DFT results

formula & symmetry & system & functional & magnetization M [μ_B/atom] & expt. \\
\hline
manganese monosilicide & P2$_{1}$3, no. 198 & in the RhSi lattice & LDA (VWN) & 0.62 & unstrained MnSi (cubic B20, P213): saturation moment per atom 0.2 μB (single crystal, SQUID magnetometry) \\